| Formula | Symmetry | Method | Bulk modulus K [GPa] | lab value |
|---|---|---|---|---|
| Sc₄CSb₂ | I4/mmm, No. 139 | r2SCAN+rVV10 | 87 | - |
| Ca₃Au₃In | Pnma, No. 62 | GGA-PBEsol | 58 | - |
| Tl₂Hg₃Se₄ | C2/c, No. 15 | r2SCAN+rVV10 | 27 | - |
| ThRhIn | P6̄2m, No. 189 | r²SCAN | 120 | - |
| Ga₄Bi₃As | P4̄3m, No. 215 | r2SCAN+rVV10 | 50 | - |
| Ta₃C | C2/m, No. 12 | r²SCAN | 240 | - |
| half-Heusler FeTiTe | - | r²SCAN | 157 | - |
| Mg₈Zn₃GeTe₁₂ | P1, No. 1 | r2SCAN+rVV10 | 40 | - |
| NiGeSb | Pbca, No. 61 | r²SCAN | 108 | - |
| γ-germanium(II) telluride | - | r2SCAN+rVV10 | 29 | GeTe (R3m): bulk modulus = 35 GPa (synchrotron powder XRD in a diamond anvil cell) |
| cuspidine-type Nd₄Ga₂O₉ | - | r²SCAN | 124 | - |
| V₃₆Rh₁₇AlC₁₈ | P6̄m2, No. 187 | r²SCAN | 254 | - |
| Sc₆SbSe₅ | C2/m, No. 12 | r²SCAN | 84 | - |
| Sc₂SnTe₄ | C2/m, No. 12 | r2SCAN+rVV10 | 39 | - |
| La₂Ir₂Si | C2/c, No. 15 | r²SCAN | 110 | - |
| Fe₆AlSn | P4/mmm, No. 123 | r²SCAN | 149 | - |